At the HSE06+D3(BJ) level, a neutral Zr self-interstitial in ordered ZrBr2.5Cl0.5 (No. 38) (32-atom supercell) (remark: doubtful) shows a calculated largest gap near EF of 0.213 eV.
According to r²SCAN+D3(BJ), a neutral vacancy on the Se sublattice (site 3 of 3) in ordered GaTe0.5Se0.5 (No. 156) (36-atom supercell) has a calculated largest gap near EF of 0.332 eV and a calculated HOMO-LUMO gap of 0.332 eV. In the lab, GaTe0.5Se0.5 (alloy, monoclinic, C2/m) shows a band gap of 1.8 eV (nanostructure, photoluminescence).
At the OFR2 level, S substituting for O (next to 1 P) in H2MnPO5 (C2/c) (1 in 20) (remark: not the ground state) shows a calculated largest gap near EF of 0.976 eV and a calculated HOMO-LUMO gap of 0.976 eV.
According to PBEsol, Ca at the Sr position in TaScSr2O6 (No. 12) (on 1 of 6 sublattice sites) has a calculated largest gap near EF of 3.491 eV and a calculated HOMO-LUMO gap of 3.491 eV.
According to PBEsol+D3(BJ), Cu2ZnI4 (P-42m) has a calculated largest gap near EF of 1.623 eV and a calculated HOMO-LUMO gap of 1.623 eV. In the lab, Cu2ZnI4 (I-42m) shows a band gap of 3.1 eV (film, optical absorption).
According to HSE06, a neutral In-on-Al antisite defect in Al2In2NP3 (No. 25) (32-atom supercell) has a calculated largest gap near EF of 0.788 eV and a calculated HOMO-LUMO gap of 0.788 eV.
At the HSE06 level, Co at the Mn position in MnCa2SbO6 (No. 11) (on 1 of 4 sublattice sites) (remark: not the ground state; doubtful: the cell isn't fully relaxed) shows a calculated largest gap near EF of 1.489 eV, a calculated HOMO-LUMO gap of 1.489 eV, a net spin magnetisation per cell of 14 μ_B and a largest on-site spin moment of 3.555 μ_B.
According to HSE06, In substituting for Sn in Mg3CdSn2O8 (C2/m) (1 in 4) has a calculated largest gap near EF of 2.212 eV, a calculated HOMO-LUMO gap of 0.700 eV, a net spin magnetisation per cell of 1 μ_B and a largest on-site spin moment of 0.238 μ_B.